We ran HSE06@PBE on GaAl3N4 (Pm) (+2% biaxial strain in the (010) plane) and found that its calculated minimum direct band gap is 4.484 eV. In experiments on Al0.75Ga0.25N (alloy, wurtzite, P63mc), the band gap is 5.25 eV (film, 300 K, deep-UV photoluminescence).
We ran LDA on tetragonal PbHfBa$_2$O$_6$ (P4/mmm) ((001) in-plane biaxial strain of +3%) and found that its ΔE vs. the undeformed cell is 26.77 meV atom⁻¹ and its ⟨σ$_∥$⟩ (tension positive) is 9.265 GPa.
We ran HSE06@PBE on cubic Cs$_4$SeS$_4$ (P$\bar{4}$3m) ((111) in-plane biaxial strain of +4.5%) and found that its calculated minimum direct band gap is 2.006 eV.
We ran PBE on orthorhombic WVO$_5$ (Pmm2) and found that its lattice parameter a is 3.842 angstrom, its lattice parameter b is 12.29 angstrom, its c is 3.831 angstrom, its mass density is 5.779 g/cm³, its mean nearest-neighbour distance is 1.830 angstrom and its minimum first-shell distance around V is 1.635 angstrom.